Calculated properties

AuO2F6 (space group P-1)
functional: r2SCAN+D3(BJ)-ATM
mean atomic volume: 13.1 Å3/atom
experiment: volume 13.27 Å³/atom (diffraction)

GeSi10C (space group P3m1), biaxial ε_∥ = +1.5%, (11-20) plane
functional: PBEsol
remark: doubtful: differences from other cells or methods may come from unequal k-meshes, smearings or other settings; without LO-TO splitting
maximum zone-center phonon frequency (no LO-TO splitting): 707 cm⁻¹

MoHf2Ta2P5 (space group P-6m2), in the Ta2Nb2MoP5 lattice
functional: r²SCAN
density of states within about 0.2 eV of the Fermi energy: 0.554 states/eV per atom

AgBa2SbO6 (space group I4/m)
functional: HSE06
calculated min. direct gap: 2.243 eV
harmonic mean of the directional hole effective masses: 2.118 mₑ

ZnPt3Ca2 (space group R-3m)
functional: PBEsol
C33: 202.2 GPa
C44: 38.65 GPa
intraband plasma frequency ω_p (isotropic average): 3.876 eV
in-plane Drude plasma frequency: 3.447 eV
c-axis unscreened plasma energy: 4.616 eV
directionally averaged resistivity–mean free path product: 20.36 10⁻¹⁶ Ω m²

Ag4Y3LaTe8 (space group P1)
functional: HISS
calculated VBM–CBM gap: 1.57 eV

antiperovskite Mg3NSb, at p = 4 GPa
functional: PBEsol+D3(BJ)
mean atomic volume: 15.0 Å3/atom

Al2ZnGeO6 (space group P-3m1)
functional: MACE-MPA-0+D3(BJ) (machine-learned potential)
mean atomic volume: 10.4 Å3/atom

monoclinic aluminum niobate, uniaxial strain ε = +3% along [010]
functional: r²SCAN
mean atomic volume: 11.9 Å3/atom

Cs2CdCl2Br2 (space group I4/mmm)
functional: LDA
softest optical mode frequency at q = 0 (negative if unstable): 40.39 cm⁻¹
average electronic part of the relative permittivity: 3.376
mean long-wavelength refractive index: 1.837
optical birefringence (extraordinary minus ordinary): 0.004

Ga2Al2Te3S3 (space group Cm)
functional: HSE06+D3(BJ)
ΔE_f: -0.73 eV/atom

Cu3AsSe4 (space group P-43m), at p = 1.5 GPa
functional: PBEsol
density of states within about 0.2 eV of the Fermi energy: 0.386 states/eV per atom